1. trigonal BaAl2SiSn (No. 156): PET-OMAD-S (machine-learned potential) shear modulus (VRH average) 13.55 GPa, Young's modulus (Voigt–Reuss–Hill average) 37.05 GPa, elastic constant C11 72.68 GPa, elastic constant C12 30.57 GPa, elastic constant C13 34.52 GPa, elastic constant C33 74.30 GPa
2. monoclinic ordered Hf0.5Ti0.5S2 (No. 15): SCAN+rVV10 volume per atom 20.7 A^3/atom
3. tetragonal AuPd3 (No. 139): PBEsol ΔH_f -0.05 eV/atom
4. orthorhombic barium thiosilicate (No. 40): LDA CBM effective mass 0.87 mₑ
5. K2PbSTe (P21/m): r²SCAN average distance between Te and its 2 nearest neighbours 3.087 angstrom
6. orthorhombic W2V2C3 (No. 44): PBEsol volume per atom 10.5 A^3/atom
7. monoclinic InBiSb2S6 (No. 8): rVV10 lowest ω_opt(Γ) (< 0 if imaginary) 46.70 1/cm
8. MnAl (Pm-3m), -1.6% biaxial strain in the (110) plane: PBEsol net magnetic moment μ 0.92 Bohr magnetons per atom
9. cubic V3HfC4 (No. 221): PBEsol+DMFT highest long-lived on-site d-electron moment in the paramagnetic (PM) phase 0.153 μB, largest equal-time local magnetic moment of any d shell 1.737 μB, quasiparticle mass renormalisation 1.188
10. monoclinic BaCF (No. 12), +2.4% biaxial strain parallel to (001): BEEF-vdW volume per atom 22.9 A^3/atom
11. cubic RhSrKH6 (No. 216), (110) biaxial strain, ε_∥ = +3%, ε_⊥ = 0: r2SCAN+D3(BJ)-ATM (remark: without LO-TO splitting) top zone-centre optical mode 1890 1/cm
12. orthorhombic Ti2PbO5 (No. 59), P = 6 GPa: r²SCAN a-axis lattice constant 3.862 angstrom, cell parameter along the b axis 11.90 angstrom, unit-cell parameter c 4.041 angstrom, density ρ 6.848 g/cc, nearest-neighbor distance averaged over all atoms 1.920 angstrom, distance from titanium to the closest atom in its first coordination shell 1.728 angstrom
13. monoclinic BiAlSe3 (No. 12): rVV10 lowest ω_opt(Γ) (< 0 if imaginary) 19.38 1/cm
14. orthorhombic Mo3Co (No. 71), ε = +1% along [001], all other strain components zero: HISS calculated energy gap 0.00 eV
15. orthorhombic ordered Ba0.25Sr0.75CaSb (No. 38): AM05 (remark: doubtful: it includes the strain energy of another functional's geometry) ΔH_f -0.91 eV/atom
16. orthorhombic lanthanum iodide (No. 63): rVV10 ΔH_f -1.95 eV/atom; vs expt.: formation enthalpy -673.9 kJ/mol, or -1.746 eV/atom (298.15 K, calorimetric data assessed by Cordfunke and Konings)
17. hexagonal lutetium (No. 194), +1% biaxial strain parallel to (11-20): PBEsol (remark: without LO-TO splitting) top zone-centre optical mode 122 1/cm
18. MgSc2GeO6 (P-3m1), +1.6% biaxial strain in the (0001) plane, other dimensions held: LDA+SOC E_strain 5.932 meV per atom, ⟨σ_∥⟩ (tension positive) 5.057 GPa
19. orthorhombic Al2CaSe3S (No. 37): PET-OMAD-S (machine-learned potential) ΔH_f -1.24 eV/atom
20. tetragonal ordered Y3ZnAl0.5In1.5 (No. 107): r²SCAN lowest ω_opt(Γ) (< 0 if imaginary) 68.59 1/cm
21. monoclinic PtMo2S6 (No. 12), in the Sn2PtS6 lattice: rVV10 nearest-neighbor distance averaged over all atoms 2.450 angstrom, average nearest-neighbor distance at the 6-coordinate Mo site 2.542 angstrom
22. tetragonal ZnY3 (No. 123): r²SCAN a-axis lattice constant 3.578 angstrom, unit-cell parameter c 8.827 angstrom, density ρ 4.881 g/cc, nearest-neighbor distance averaged over all atoms 3.202 angstrom, average distance between Zn and its 8 nearest neighbours 3.076 angstrom
23. hexagonal Zn5Sr (No. 191): PBEsol N(E) within ~0.2 eV of E_F 0.375 states/eV per atom
24. tetragonal SnAlZr6 (No. 123): PBEsol N(E) within ~0.2 eV of E_F 0.888 states/eV per atom, shear modulus (VRH average) 46.73 GPa, Young's modulus (Voigt–Reuss–Hill average) 122.5 GPa, elastic constant C11 138.6 GPa, elastic constant C12 89.21 GPa, elastic constant C13 95.23 GPa